Computed values

[r2SCAN] RuSe2(001) in Pa-3, No. 205, film thickness 5.9 Å: calculated E_g^dir = 0.657 eV
[LAK] BiAsO4(001) in I41/a, No. 88, film thickness 11.6 Å: calculated E_g^dir = 3.453 eV
[HSE06@PBE] SnGeO4 in Cmmm, No. 65: calculated E_g^dir = 2.762 eV
[HSE06@PBE] θ-Al2O3(100), film thickness 5.7 Å: calculated E_g^dir = 6.149 eV [experimental value: bulk Al2O3 (α (corundum), R-3c): band gap = 9.0 eV (approximate value)]
[RPBE] R8 Ge in R-3, (10-10) surface, 6.4 Å film, hydrogen-capped: calculated E_g^dir = 1.123 eV
[HSE06@PBE] GaLiS2(110) in I-42d, No. 122, film thickness 8.0 Å: calculated E_g^dir = 3.846 eV [experimental value: GaLiS2 (Pna21): optical gap = 4.02 eV (at 80 K, from a Tauc plot of absorption, on a single crystal)]
[LDA] NbOI2 in C2, No. 5, 2D form, 2-layer-thick film: calculated E_g^dir = 0.675 eV
[PBE+D3] GaLiAsI(11-20) in R3m, No. 160, film thickness 6.2 Å: calculated E_g^dir = 0.904 eV
[HSE06@PBE] 4H-SnS2, 2D form, 3-layer-thick film: calculated E_g^dir = 2.373 eV [experimental value: bulk SnS2 (CdI2 type (C6), P-3m1): smallest direct gap = 2.88 eV (direct transition, optical absorption)]
[PBEsol+D3(BJ)] rhombohedral Bi2Se3, 2D form, 3-layer-thick film: calculated E_g^dir = 0.464 eV [experimental value: Bi2Se3 (tetradymite-type, 6 quintuple layers, R-3m): optical gap = 0.5 eV (few layers, film, 6 layers, optical absorption)]
[PBE] HfTiO4 in P21, (100) surface, 4.9 Å film: calculated E_g^dir = 2.787 eV
[LDA] Bi3SbTe6 in Cm, No. 8, 2D form, 1L: calculated E_g^dir = 1.147 eV
[r2SCAN] Cd2BaP2(11-20) in P-3m1, No. 164, film thickness 8.9 Å: calculated E_g^dir = 1.109 eV [experimental value: bulk Cd2BaP2 (P-3m1): band gap = 1.46 eV (powder, photoluminescence)]
[HSE06+D3(BJ)] AlGa2As2Sb in P3m1, No. 156: calculated E_g^dir = 0.500 eV
[PBE] GeSiO4(100) in Cmmm, No. 65, film thickness 12.1 Å: calculated E_g^dir = 2.816 eV
[PBE0@PBE] ZrHfO4(010) in P21/m, No. 11, film thickness 5.4 Å: calculated E_g^dir = 6.298 eV
[HSE06] Li3PSe4(100) in I-42m, No. 121, film thickness 14.9 Å: calculated E_g^dir = 2.320 eV
[HSE06] BiSbSeTe2 in P2/m, No. 10, 2D form, 1L: calculated E_g^dir = 1.385 eV
[LDA] NbLiS3(11-20) in R-3, No. 148, film thickness 6.1 Å: calculated E_g^dir = 0.926 eV
[PBE] PbSiGe2(11-20) in P3m1, No. 156, film thickness 10.4 Å: calculated E_g^dir = 0.467 eV
[HSE06@PBE] SnSSe in P3m1, No. 156, 2D form, 4-layer-thick film: calculated E_g^dir = 1.683 eV
[LDA] beta-Si3N4: calculated E_g^dir = 4.283 eV [experimental value: Si3N4 (cubic spinel, Fd-3m): band gap = 4.8 eV (powder, soft X-ray absorption and emission spectroscopy)]
[LDA] Cd2SnPb2S5(11-20) in R3m, No. 160, film thickness 8.0 Å: calculated E_g^dir = 1.260 eV
[PBE] 4H-SiC(10-10), 5.4 Å film with H-terminated surfaces: calculated E_g^dir = 3.179 eV [experimental value: bulk SiC (3C, F-43m): smallest direct gap = 6.0 eV (298 K)]